1. Y-Cd compound YCd2 [P6/mmm, no. 191], +3% isotropic strain within the (11-20) plane: PBE lattice constant a 5.022 Å, lattice constant c 3.604 Å, density 6.778 g/cm³, mean distance to the nearest neighbour 3.015 Å, shortest distance from Y to its first shell of neighbours 3.353 Å, longest distance from Y to its first shell of neighbours 3.604 Å
2. HfTiSi2O8 [Pmmm], -3% biaxial strain in the (010) plane: r2SCAN lattice constant a 2.800 Å, lattice constant b 6.382 Å, lattice constant c 6.211 Å, density 6.142 g/cm³, mean distance to the nearest neighbour 1.818 Å, shortest distance from Ti to its first shell of neighbours 1.829 Å
3. ZrTa3AlC5 (zirconium tantalum aluminum carbide) [R3m, no. 160]: LDA lattice constant a 3.137 Å, lattice constant c 38.33 Å, density 11.00 g/cm³, mean distance to the nearest neighbour 2.204 Å, shortest distance from Ta to its first shell of neighbours 2.195 Å, longest distance from Ta to its first shell of neighbours 2.216 Å
4. InGa2N3 (indium gallium nitride) [Cm, no. 8], -3% isotropic strain within the (001) plane: PBEsol lattice constant a 16.68 Å, lattice constant b 3.191 Å, lattice constant c 5.473 Å, density 6.756 g/cm³, mean distance to the nearest neighbour 1.948 Å, shortest distance from N to its first shell of neighbours 1.883 Å
5. Mn-Pt-Cu compound Mn6Pt5Cu [Pmmm, no. 47], -0.8% isotropic strain within the (010) plane: PBE lattice constant a 2.890 Å, lattice constant b 7.035 Å, lattice constant c 8.695 Å, density 12.86 g/cm³, mean distance to the nearest neighbour 2.686 Å, shortest distance from Pt to its first shell of neighbours 2.673 Å
6. In3B3P5As [P3m1, no. 156], +2% uniaxial strain parallel to [0001]: PBE lattice constant a 3.677 Å, lattice constant c 19.52 Å, density 4.407 g/cm³, mean distance to the nearest neighbour 2.207 Å, shortest distance from P to its first shell of neighbours 1.976 Å, longest distance from P to its first shell of neighbours 2.531 Å
7. CuAu-type CuInSe2, under 2 GPa: PBEsol lattice constant a 4.064 Å, lattice constant c 5.678 Å, density 5.956 g/cm³, mean distance to the nearest neighbour 2.429 Å [experiment: CuInSe2 (I-42d) at ambient pressure: density = 5.65 g/cm³ (298 K)]
8. TaNb2N3 (tantalum niobium nitride) [P-6m2, no. 187]: PBEsol lattice constant a 2.931 Å, lattice constant c 8.587 Å, density 10.62 g/cm³, mean distance to the nearest neighbour 2.214 Å, shortest distance from Ta to its first shell of neighbours 2.213 Å, longest distance from Ta to its first shell of neighbours 2.213 Å
9. betaII-Li3VO4, +1.5% isotropic strain within the (001) plane: PBEsol lattice constant a 6.389 Å, lattice constant b 5.505 Å, lattice constant c 4.848 Å, density 2.644 g/cm³, mean distance to the nearest neighbour 1.810 Å, shortest distance from V to its first shell of neighbours 1.713 Å [experiment: Li3VO4 (Pmn21): a = 6.336, b = 5.456, c = 4.96 Å (powder X-ray diffraction, on the paper's own axes)]
10. α-Ti [P63/mmc], -0.8% biaxial strain in the (0001) plane: PBE lattice constant a 2.915 Å, lattice constant c 4.680 Å, density 4.615 g/cm³, mean distance to the nearest neighbour 2.883 Å, shortest distance from Ti to its first shell of neighbours 2.883 Å, longest distance from Ti to its first shell of neighbours 2.915 Å [experiment: unstrained Ti (P63/mmc): a = 2.951, c = 4.683 Å (polycrystal, X-ray diffraction); unstrained Ti (hcp, P63/mmc): density = 4.506 g/cm³ (298 K)]
11. MgCoO2 (magnesium cobalt oxide) [R-3m, no. 166], under 2 GPa: PBEsol lattice constant a 2.929 Å, lattice constant c 14.65 Å, density 5.271 g/cm³, mean distance to the nearest neighbour 2.075 Å, shortest distance from Mg to its first shell of neighbours 2.064 Å, longest distance from Mg to its first shell of neighbours 2.064 Å
12. GeSi5N8 [Pm, no. 6], -1.5% isotropic strain within the (001) plane: PBEsol lattice constant a 7.562 Å, lattice constant b 2.895 Å, lattice constant c 7.740 Å, density 3.649 g/cm³, mean distance to the nearest neighbour 1.733 Å, shortest distance from N to its first shell of neighbours 1.719 Å